DFT results

r²SCAN gives LaYSi2 in Cmcm a mean atomic volume of 23.8 A^3/atom. r²SCAN gives ZrPd3 in Pm-3m an electrical resistivity due to phonon scattering at room temperature in the direction of highest conductivity, calculated with r²SCAN of 17.34 μΩ cm, a ρ_max/ρ_min over crystal directions in r2SCAN of 1, a phonon-limited resistivity at 77 K from the Ziman formula (r2SCAN) of 2.86 μΩ cm, a temperature coefficient of resistivity (TCR) due to electron-phonon scattering at room temperature, calculated with r2SCAN of 0.36 % per K, a Drude relaxation time at room temperature (r2SCAN) of 41.0 fs and a r2SCAN plasma frequency of 2.62 eV. r²SCAN predicts that Ca2BN2I in R-3m has a heat of formation of -1.49 eV per atom. r²SCAN predicts that PbSe in Cmcm has a magnetization M of 0.00 μ_B/atom. GGA-PBE gives NbH in Fm-3m a mean atomic volume of 10.1 A^3/atom. r²SCAN predicts that LiGe in P2/m has a magnetization M of 0.00 μ_B/atom. r²SCAN predicts that Ba2CaUO6 in P21/c has a density of 6.58 g/cm3, an energy relative to competing phases of -52 meV/atom and a cohesive energy of 6.26 eV per atom. anisotropic Eliashberg theory in PBEsol gives CsCl-type MgAu a T_c obtained by solving the anisotropic Eliashberg equations of 0.1 K. HSE predicts that delta-BiB3O6 has an optical dielectric constant of 3.98, a lowest Γ-point optical vibrational wavenumber of 46 1/cm and an ω_max(Γ) with LO–TO splitting of 1355 1/cm. In experiments on BiB3O6 (monoclinic, C2), the electronic permittivity is 2.9 (single crystal, along b, 300 K, polarized IR reflectivity). r2SCAN+rVV10 gives Cs3AuTe2 in C2/c a density of 5.04 g/cm3 and a cohesive energy of 2.88 eV per atom. HSE06 with spin-orbit coupling gives tetragonal Ag2HgI4 a difference between the direct and fundamental band gaps (HSE06+SOC) of 0.00 eV and a decrease in the HSE06 bandgap on including SOC of 0.30 eV. r2SCAN+rVV10 gives Tl2AcAgTe3 in R3m (remark: without LO-TO splitting) a highest-frequency Γ mode without LO–TO splitting of 146 1/cm. r2SCAN+rVV10 predicts that LiBa2Mg2Sb3 in P6_3/mmc has a heat of formation of -1.03 eV per atom. r2SCAN+rVV10 gives CoRuZnB2 in Amm2 a mean atomic volume of 9.7 A^3/atom. GGA-PBE predicts that HfMoSi in F-43m has a density of 8.59 g/cm3, an energy relative to competing phases of 1065 meV/atom, a cohesive energy of 5.39 eV per atom and a total density of states (TDOS) at E_F of 0.68 per eV per atom. HSE predicts that Tl2Pb2Te3 in R-3m has a theoretical bandgap of 0.92 eV.